| Compound | Symmetry | Case | Theory | Remark | Result | lab value |
|---|---|---|---|---|---|---|
| tetragonal MnRuSn$_4$ | No. 97 | - | SevenNet-0 (machine-learned potential) | - | c$_{44}$ 7.42 GPa; Hill-averaged Poisson ratio 0.411; polycrystalline longitudinal sound velocity 3.244 km s⁻¹; S-wave velocity of the polycrystalline material 1.260 km s⁻¹; Debye temperature (elastic) 155.5 K | - |
| trigonal Zr$_2$MoWFe$_8$ | No. 156 | - | PET-OMat-S (machine-learned potential) | - | c$_{44}$ 52.62 GPa | - |
| rhombohedral BiRuFe$_2$O$_6$ | No. 146 | - | SevenNet-0 (machine-learned potential) | - | c$_{44}$ 39.93 GPa; Hill-averaged Poisson ratio 0.351; polycrystalline longitudinal sound velocity 4.816 km s⁻¹; S-wave velocity of the polycrystalline material 2.308 km s⁻¹; Debye temperature (elastic) 336.6 K | - |
| rhombohedral Fe$_3$Mn | No. 166 | - | MACE-MPA-0 (machine-learned potential) | - | c$_{44}$ 68.67 GPa; Hill-averaged Poisson ratio 0.249; polycrystalline longitudinal sound velocity 5.348 km s⁻¹; S-wave velocity of the polycrystalline material 3.091 km s⁻¹; Debye temperature (elastic) 453.4 K | - |
| cubic Co | No. 225 | - | PBEsol | - | c$_{44}$ 162.7 GPa; largest local spin magnetic moment μ$_{spin}$ 1.612 Bohr magnetons | C44 = 92 GPa (298 K); Co (cubic close-packed (fcc), nanocrystalline, Fm-3m): ordered moment = 1.8 μB (film, 21.6 nm, for Co, 300 K, SQUID magnetometry) |
| rhombohedral NaBiS$_2$ | No. 166 | at 4.5 GPa | MACE-MPA-0 (machine-learned potential) | - | c$_{44}$ 37.30 GPa | - |
| trigonal IrCo$_2$Ag | No. 156 | - | PET-OMat-S (machine-learned potential) | - | c$_{44}$ 44.63 GPa; Hill-averaged Poisson ratio 0.324; polycrystalline longitudinal sound velocity 4.619 km s⁻¹; S-wave velocity of the polycrystalline material 2.357 km s⁻¹; Debye temperature (elastic) 328.8 K | - |
| β-Sn$_3$N$_4$ | - | - | SevenNet-0+D3(BJ) (machine-learned potential) | - | c$_{44}$ 20.85 GPa; Hill-averaged Poisson ratio 0.383; H$_V$ (empirical estimate) 4.224 GPa; polycrystalline longitudinal sound velocity 5.066 km s⁻¹; S-wave velocity of the polycrystalline material 2.208 km s⁻¹; Debye temperature (elastic) 288.5 K | Sn3N4 (Fd-3m): nanoindentation hardness = 13 GPa (polycrystal, load 0.003 N, nanoindentation) |
| tetragonal TiTaCN | No. 123 | - | MACE-MPA-0 (machine-learned potential) | - | c$_{44}$ 140.1 GPa; Hill-averaged Poisson ratio 0.259; polycrystalline longitudinal sound velocity 7.300 km s⁻¹; S-wave velocity of the polycrystalline material 4.164 km s⁻¹; Debye temperature (elastic) 632.5 K | - |
| tetragonal Sn$_2$PbSi | No. 115 | - | PET-MAD-S 1.6 (machine-learned potential) | - | c$_{44}$ 25.56 GPa; Hill-averaged Poisson ratio 0.308; polycrystalline longitudinal sound velocity 3.428 km s⁻¹; S-wave velocity of the polycrystalline material 1.807 km s⁻¹; Debye temperature (elastic) 188.4 K | - |
| trigonal AuPd$_3$In$_4$ | No. 156 | - | MACE-MPA-0 (machine-learned potential) | - | c$_{44}$ 11.95 GPa | - |
| anti-Ruddlesden–Popper Ba$_4$As$_2$O | - | - | PET-OMat-S+D3(BJ) (machine-learned potential) | - | c$_{44}$ 18.07 GPa | - |
| B1 ZrN | - | - | PBEsol | - | c$_{44}$ 124.5 GPa | C44 = 138 GPa (rock salt) |
| trigonal LiAuB$_2$C$_2$ | No. 164 | - | MACE-MPA-0 (machine-learned potential) | doubtful: it relaxed to a cell whose proportions differ from the given one's by over 8% | c$_{44}$ 3.01 GPa | - |
| tetragonal BaSrSbCl | No. 123 | - | PBEsol | - | c$_{44}$ 10.16 GPa; Hill-averaged Poisson ratio 0.262; polycrystalline longitudinal sound velocity 3.489 km s⁻¹; S-wave velocity of the polycrystalline material 1.983 km s⁻¹; Debye temperature (elastic) 199.8 K | - |
| hexagonal HfVN$_2$ | No. 187 | - | PET-MAD-S 1.6 (machine-learned potential) | - | c$_{44}$ 161.6 GPa; Hill-averaged Poisson ratio 0.226; polycrystalline longitudinal sound velocity 7.008 km s⁻¹; S-wave velocity of the polycrystalline material 4.168 km s⁻¹; Debye temperature (elastic) 637.1 K | - |